Simulation summary

Co1 La4 Pd1 Sn8 in Cm | DFT-PBEsol | mean density of states in a window of roughly ±0.4 eV centred on E_F 0.574 states/eV per atom
NaOsBr6 in R-3m, at 1 GPa | DFT (LDA) | net magnetic moment μ 0.22 μB per atom
Al1 Fe2 Ti1 in P4/mmm, -1.5% biaxial strain in the (100) plane | PET-OMat-S (machine-learned potential) (remark: without LO-TO splitting) | highest optical phonon frequency at Γ 370 cm^-1
Ca8 Cd1 Ga1 Zn6 in Cmmm | PET-OMat-S (machine-learned potential) (remark: without LO-TO splitting) | highest optical phonon frequency at Γ 183 cm^-1
K2In in P6/mmm | DFT-HSE06 | E_f 0.10 eV/atom
C16H11ClO in P1, +2.25% uniaxial strain along [010], other dimensions held | HSE06+D3(BJ) | theoretical minimum direct energy gap 3.095 eV | hole effective mass (harmonic mean over directions) 2.898 mₑ
As1 Mn1 Sr1 Zn1 in P4/nmm | DFT-PBEsol | E_f -0.40 eV/atom
ZrTi5S8 in Cmmm, +3% uniaxial strain along [001] | DFT-r2SCAN | mean density of states in a window of roughly ±0.4 eV centred on E_F 0.735 states/eV per atom | uniaxial stress (+ tensile, − compressive) 4.481 GPa
CoFe6Ni7 in P4/mmm, at 1.5 GPa | DFT-PBEsol | theoretical E_g 0.00 eV
Pr1 Rb1 Se2 in R-3m | LDA (VWN) (remark: doubtful) | mean density of states in a window of roughly ±0.2 eV centred on E_F 3.430 states/eV per atom
Ga2 Gd1 in P6/mmm, +3% uniaxial strain along [1-100] | PBEsol+SOC | net magnetic moment μ 2.37 μB per atom
Cd4 S2 Sn3 Te5 in Cm | MACE-MPA-0 (machine-learned potential) (remark: without LO-TO splitting) | highest optical phonon frequency at Γ 251 cm^-1
Ba1 Ge2 Pd1 Rh1 in F222, F222 order | DFT-r2SCAN | density 7.423 g/cm³ | nearest-neighbor distance averaged over all atoms 2.643 Å | unit cell dimension a 6.299 Å | b lattice parameter 11.93 Å | lattice parameter c 17.57 Å
Ag2 Ca1 Ga4 Y1 in Amm2 | PET-MAD-S 1.6 (machine-learned potential) | volume 19.5 Å³/atom
Re4Fe2PdNi3 in P4mm | DFT-PBEsol | mean density of states in a window of roughly ±0.2 eV centred on E_F 1.039 states/eV per atom | DOS spin polarization near E_F 9.61 % | maximum local spin moment 1.991 μ_B
U2N3 in P-3m1 | DFT-r2SCAN | E_f -1.64 eV/atom; vs measured: U2N3 (Ia-3): formation enthalpy = -169.4 kcal/mol, or -1.469 eV/atom (298 K, dissociation pressure)
Mn3 Na1 O6 in C2/m | DFT-r2SCAN | net magnetic moment μ 0.80 μB per atom
Al1 Co1 Ga1 Y1 in Cmc21 | WC | mean density of states in a window of roughly ±0.2 eV centred on E_F 0.773 states/eV per atom
Ga1 La1 O3 in Imma | HSE03 | theoretical E_g 4.92 eV; vs measured: Ga1 La1 O3 (Pnma): band gap = 4.4 eV
Pt1 Ru1 in P4/mmm, +1.12% shear strain between [001] and [100] | vdW-DF-C09 | lowest Γ-point phonon frequency excluding acoustic modes (imaginary reported as negative) 157.0 cm^-1
Fe5 Ge1 W4 in P4/mmm | DFT-r2SCAN (remark: doubtful: two programs disagree under PBEsol) | refractive index n (λ = 589 nm) 3.758 | k (589 nm) 3.003 | k (193 nm) 2.931
Ag1 Mg1 Sc1 Se3 in Cm | PET-OMat-S+D3(BJ) (machine-learned potential) | G_VRH 6.52 GPa | E_VRH 18.75 GPa | ν_H 0.439 | polycrystalline longitudinal sound velocity 3.740 km s⁻¹ | transverse elastic wave velocity in the polycrystal 1.232 km s⁻¹ | θ_D^el 139.7 K
Al5 P1 Ru6 in Immm | DFT-r2SCAN | mean density of states in a window of roughly ±0.4 eV centred on E_F 0.561 states/eV per atom
La1 P1 Pt2 in Cmmm | MACE-MPA-0 (machine-learned potential) | lowest Γ-point phonon frequency excluding acoustic modes (imaginary reported as negative) 43.39 cm^-1